r2SCAN+rVV10 run on CuGeP (Cc) finished: volume = 17.2 Å³/atom
r2SCAN run on SrI2(2 1 1) (Fm-3m) finished: surface energy σ = 0.19 J/m^2
r2SCAN run on Sn8Ca (R-3m) finished: compression modulus = 42 GPa
r2SCAN run on TaFeAl2 (P-1) finished: crystal density = 8.32 g cm⁻³, energy above the convex hull of competing phases = 101 meV atom⁻¹, cohesion energy = 5.19 eV atom⁻¹, electronic density of states at the Fermi level N(EF) = 0.39 per eV per atom
r2SCAN+rVV10 run on SnGeO4 (Pbcn) finished: volume = 10.5 Å³/atom
r2SCAN run on Zn3CuRuNi(0 1 1) (Amm2), NSP calculation finished: surface energy σ = 1.87 J/m^2
r2SCAN run on WCo5Ir2B2 (C2/m) finished: shear modulus G = 124 GPa, E = 323 GPa
r2SCAN+rVV10 run on Sn3SiO5 (P21) finished: ΔHf = -1.87 eV atom⁻¹
r2SCAN+rVV10 run on RuSiO5 (P4/nmm) finished: crystal density = 4.47 g cm⁻³, energy above the convex hull of competing phases = 250 meV atom⁻¹, cohesion energy = 5.28 eV atom⁻¹, electronic density of states at the Fermi level N(EF) = 0.51 per eV per atom
r2SCAN run on RhCu2SrN3 (Pmm2) finished: net magnetic moment μ = 0.00 μB per atom
r2SCAN run on Nb12B2N5 (Cm), no spin finished: ΔHf = -0.96 eV atom⁻¹
r2SCAN+rVV10 run on MnNiTe3 (P-3) finished: volume = 26.4 Å³/atom
r2SCAN run on AgGe4As3(1 1 0) (P-43m) finished: electron work function = 4.56 eV
HSE06 run on Na2Se2O7 (P-1) finished: calculated minimum direct energy gap = 5.35 eV, crystal density = 3.23 g cm⁻³, energy above the convex hull of competing phases = -7 meV atom⁻¹
r2SCAN+rVV10 run on TaNF2 (Pbca) finished: crystal density = 7.97 g cm⁻³, energy above the convex hull of competing phases = 8 meV atom⁻¹, cohesion energy = 6.34 eV atom⁻¹
r2SCAN+U run on NiGe2O5 (Pmn21) finished: volume = 9.3 Å³/atom
MS2 run on YCu2 (Imma) finished: compression modulus = 90 GPa
r2SCAN run on HfTiMn4 (R3m), (21-31) surface finished: surface energy σ = 2.17 J/m^2
r2SCAN run on Cs4AsS5 (C2/m) finished: net magnetic moment μ = 0.00 μB per atom
r2SCAN run on RuCaSiSe5 (Pmmn) (remark: the magnetic order is undecided) finished: largest atomic magnetic moment = 0.16 μ_B, saturation magnetization = 0.01 T, magnitude of the spin polarization at the Fermi level = 16 %, magnetic energy difference ΔE = E_other − EFM (lowest-energy other order) = 0.0 meV per magnetic atom
r2SCAN+rVV10 run on AlAgCs2As2 (P42/m) finished: net magnetic moment μ = 0.00 μB per atom
a Pourbaix diagram (r2SCAN, with tabulated energies of ions and oxides) run on ScCu2O4 (I41/a), pH: 7 finished: aqueous decomposition free energy ΔG_pbx at 1.23 V and pH 7 = 0.02 eV atom⁻¹, atomic fraction lost to dissolution or gas evolution at pH 7 and 1.23 V (excluding O and H) = 0.00 %, volume of oxygen-bearing solid decomposition products relative to the original volume at 1.23 V and pH 7 = 1.0
r2SCAN+rVV10 run on AlMn3MoAs4 (Pm) (remark: the magnetic order is undecided) finished: largest atomic magnetic moment = 4.17 μ_B, saturation magnetization = 0.74 T, magnitude of the spin polarization at the Fermi level = 11 %, magnetic energy difference ΔE = E_other − EFM (lowest-energy other order) = -1 meV per magnetic atom
r2SCAN+U+rVV10 run on Ni2CuBiO6 (P1) finished: net magnetic moment μ = 0.30 μB per atom
HSE06 run on Ta2HfSiB2O12 (I41md) finished: net magnetic moment μ = 0.00 μB per atom
r2SCAN+U run on VTi2Mn2LiO8 (P43212) (remark: the magnetic order is undecided) finished: net magnetic moment μ = 0.21 μB per atom
r2SCAN run on Nb2LaO6(1 0 1) (Pnma) finished: surface energy σ = 1.06 J/m^2
r2SCAN+U run on Cs2SrFeI5F (Cm) finished: compression modulus = 19 GPa
r2SCAN run on Nb4Cr3Cu3 (P4/nmm) finished: volume = 14.6 Å³/atom
r2SCAN run on MnBaGe (P4/nmm) finished: compression modulus = 30 GPa
r2SCAN+U run on InCoLaO5 (Pnma) finished: ΔHf = -2.03 eV atom⁻¹
r2SCAN+rVV10 run on HfCoS3 (Pnma) finished: calculated Eg = 0.39 eV